Computed values

crystal; symmetry; system; theory; remark; result; lab value
RuFe2Pd intermetallic; P4/mmm; +1.5% biaxial strain in the (100) plane; WC; not the ground state; "electronic density of states near the Fermi level (within about 0.2 eV) 1.546 states/eV per atom; spin polarization P close to the Fermi level -27.38 %; largest on-site spin moment 2.785 μ_B"; -
copper(I) aluminate; R3m; -; TPSS; doubtful; electronic density of states near the Fermi level (within about 0.2 eV) 0.311 states/eV per atom; -
hcp elemental magnesium; P6_3/mmc; +1.5% uniaxial strain along [11-20]; DFT-PBE; -; electronic density of states near the Fermi level (within about 0.2 eV) 0.422 states/eV per atom; -
NaNiSe2; C2/c; -; LAK; -; electronic density of states near the Fermi level (within about 0.2 eV) 0.594 states/eV per atom; -
Hf4CN3; R-3m; +2% uniaxial strain along [0001]; DFT-PBE; -; electronic density of states near the Fermi level (within about 0.2 eV) 0.270 states/eV per atom; -
Fe2P-type dipalladium silicide; -; +2.4% uniaxial strain along [1-100]; DFT-PBEsol; -; "electronic density of states near the Fermi level (within about 0.2 eV) 0.205 states/eV per atom; elastic strain energy 2.569 meV per atom; uniaxial stress σ (positive in tension) 2.405 GPa"; -
B1 hafnium(III) nitride; -; -; DFT-PBE; -; "electronic density of states near the Fermi level (within about 0.2 eV) 0.312 states/eV per atom; ⟨vF⟩ 10.64 10⁵ m/s; polarization-averaged intraband plasma energy 9.148 eV; direction-averaged ρλ 6.613 10⁻¹⁶ Ω m²"; HfN (Fm-3m): plasma energy = 8.01 eV (film, 295 K, Drude-Lorentz fit to published optical spectra)
cubic perovskite LiWO3; Pm-3m; -; DFT-PBE; doubtful; electronic density of states near the Fermi level (within about 0.2 eV) 0.197 states/eV per atom; -
WReSe3Te; P3m1; at 6 GPa; rev-vdW-DF2; -; electronic density of states near the Fermi level (within about 0.2 eV) 0.588 states/eV per atom; -
NiCu3 intermetallic; R-3m; -0.5% biaxial strain in the (0001) plane; DFT (LDA); -; "electronic density of states near the Fermi level (within about 0.2 eV) 0.529 states/eV per atom; ⟨vF⟩ 5.347 10⁵ m/s; elastic strain energy 0.626 meV per atom; average in-plane stress (tensile positive) -2.220 GPa"; -
Ni; Fm-3m; -; DFT (LDA); -; "electronic density of states near the Fermi level (within about 0.2 eV) 1.590 states/eV per atom; ⟨vF⟩ 2.988 10⁵ m/s; spin polarization P close to the Fermi level -79.55 %; largest on-site spin moment 0.634 μ_B"; ordered moment = 0.6 μB (fcc, for Ni, 0 K, neutron diffraction)
AuSbTe2; P3m1; -; LAK; -; electronic density of states near the Fermi level (within about 0.2 eV) 0.298 states/eV per atom; -
LiZnAuSn intermetallic; F-43m; -; WC; -; "electronic density of states near the Fermi level (within about 0.2 eV) 0.248 states/eV per atom; ⟨vF⟩ 10.44 10⁵ m/s"; -
CoCuSn2 intermetallic; P-6m2; -3% uniaxial strain along [11-20]; DFT (LDA); -; "electronic density of states near the Fermi level (within about 0.2 eV) 0.770 states/eV per atom; elastic strain energy 4.426 meV per atom; uniaxial stress σ (positive in tension) -2.546 GPa"; -
zirconium tungsten carbide (Zr4WC5); R-3m; -; DFT-PBEsol; -; electronic density of states near the Fermi level (within about 0.2 eV) 0.243 states/eV per atom; -
CsKAgAuCl6; F-43m; -; optB88-vdW; -; electronic density of states near the Fermi level (within about 0.2 eV) 0.237 states/eV per atom; -
ZrAu2 intermetallic; I4/mmm; -; DFT-PBEsol; -; "electronic density of states near the Fermi level (within about 0.2 eV) 0.540 states/eV per atom; ⟨vF⟩ 2.483 10⁵ m/s"; -
ordered Zr0.5Hf0.5MoSi2; Pmm2; at 4 GPa; WC; -; electronic density of states near the Fermi level (within about 0.2 eV) 0.398 states/eV per atom; -
Ni3Au; R-3m; -; DFT (LDA); -; "electronic density of states near the Fermi level (within about 0.2 eV) 1.576 states/eV per atom; ⟨vF⟩ 2.225 10⁵ m/s; spin polarization P close to the Fermi level -75.56 %; largest on-site spin moment 0.647 μ_B"; -
niobium cadmium arsenide (Nb2Cd3As4); P-43m; -; DFT-PBEsol; -; electronic density of states near the Fermi level (within about 0.2 eV) 0.703 states/eV per atom; -
Pt2GeSi; P4/mmm; at 2 GPa; DFT-PBE; -; "electronic density of states near the Fermi level (within about 0.2 eV) 0.503 states/eV per atom; ⟨vF⟩ 6.444 10⁵ m/s"; -
KTiPBr2; P-6m2; -; DFT-PBEsol; -; "electronic density of states near the Fermi level (within about 0.2 eV) 0.263 states/eV per atom; G_VRH 8.36 GPa; E_VRH 23.47 GPa; elastic constant C11 54.61 GPa; elastic constant C12 53.23 GPa; elastic constant C13 17.97 GPa"; -
HfMo intermetallic; Cmmm; -; DFT-PBE; -; "electronic density of states near the Fermi level (within about 0.2 eV) 1.055 states/eV per atom; ⟨vF⟩ 5.354 10⁵ m/s"; -
Fe4Co3Ni; Cmmm; -; LDA (VWN); -; "electronic density of states near the Fermi level (within about 0.2 eV) 1.101 states/eV per atom; spin polarization P close to the Fermi level -71.50 %; largest on-site spin moment 2.709 μ_B"; -